Computed values

Calculations on B2 CoHf (210) with r²SCAN yield a surface energy γ of 2.52 J m⁻².
With r²SCAN+rVV10, we obtain for orthorhombic LiTeBr4 (100) in Cccm a work function of 5.78 eV.
Calculations on triclinic Ta2As4O11 in P-1 with r²SCAN yield a computed band gap of 3.58 eV.
Calculations on monoclinic NbCu24P7Se16S16 in Cm with r²SCANh yield a volume of 18.9 Å³/atom.
Calculations on trigonal CrAl2F9 in P-3m1 with r²SCAN+U yield an elongation of the Wulff polyhedron of 1.22, a flatness of the equilibrium crystal shape of 1, a dominant facet family's share of the equilibrium crystal shape (ECS) area of 43 %, a Wulff-averaged surface energy of 0.89 J m⁻², a formation energy at a particle size of 5 nm of -3.492 eV/atom and a Wulff shape sphericity Ψ of 0.92.
With HSE06, we obtain for monoclinic calcium metavanadate in C2/m a computed lowest direct bandgap of 4.23 eV.
Calculations on tetragonal ScLiSb (001) in P4/nmm with r²SCAN+rVV10 yield a surface energy γ of 0.38 J m⁻².
Calculations on the (0001) surface of HfCuGa in P63/mmc with r²SCAN yield a surface energy γ of 1.93 J m⁻².
Calculations on tetragonal Pt9Mn2Sc in P4/mmm with r²SCAN (remark: the magnetic order is undecided) yield a magnetic moment of 0.75 μB per atom.
With r²SCAN, we obtain for CaAl2Si2-type Cd2BaAs2 (10-12) a surface energy γ of 0.57 J m⁻².
Calculations on triclinic SnCsS3 in P-1 with r²SCAN+rVV10 yield a shear modulus of 9 GPa and a modulus of elasticity in tension of 23 GPa.
Calculations on tetragonal W2K3N5 (120) in I4_1 with r²SCAN yield a work function of 3.75 eV.
Calculations on C14 Ni3Ti2Si (11-22) with r²SCAN yield a surface energy γ of 2.37 J m⁻².
With a hybrid's calculation of manganese's light (HSE06 ΔSCF on r²SCAN+U's structure, scaled to measurement), we obtain for monoclinic tristrontium tungstate in P2_1/c an emission energy E_em of Mn²⁺ of 2.049 eV.
Calculations on tetragonal ordered Ga0.8Al0.2N in I-4m2 with r²SCAN yield a magnetic moment of 0.00 μB per atom.
Calculations on monoclinic lutetium pyrogermanate in C2/m (pH: 7) with a Pourbaix diagram (r²SCAN, with tabulated energies of ions and oxides) yield a Gibbs free energy relative to the stable Pourbaix phases at 1.23 V and pH 7 of 0.03 eV/atom, a fraction of non-O, non-H atoms dissolved or released as gas at pH 7 and 1.23 V of 100 % and a V(O-containing solid products)/V(parent) at pH 7, E = 1.23 V of 0.0.